[PET-OMat-S (machine-learned potential)] CN₂NbZr₂ in P3̄m1, #164: bulk modulus B0 = 247 GPa
[PBE] Al4AsSb3 in P-43m: bulk modulus B0 = 52 GPa
[PBEsol] Hg3S2Se in I-4m2, on the lattice of Cd3S2Se: bulk modulus B0 = 65 GPa
[PBEsol] rock-salt zirconium nitride: bulk modulus B0 = 271 GPa [lab value: bulk modulus 248 GPa]
[PBE+D3(BJ)] tellurium in C2/m, #12: bulk modulus B0 = 50 GPa [lab value: Te (trigonal chain structure, P3121): bulk modulus 19.4 GPa (high-pressure x-ray diffraction)]
[PBEsol] wurtzite mercury selenide: bulk modulus B0 = 51 GPa [lab value: HgSe (zincblende, F-43m): bulk modulus 51.7 GPa]
[r2SCAN] wurtzite InAs in P63mc: bulk modulus B0 = 57 GPa [lab value: InAs (4-coordinated, F-43m): bulk modulus 59.2 GPa]
[PET-MAD-S 1.6 (machine-learned potential)] ordered Sn₁.₅Ge₀.₅C in I4̄m2, #119: bulk modulus B0 = 95 GPa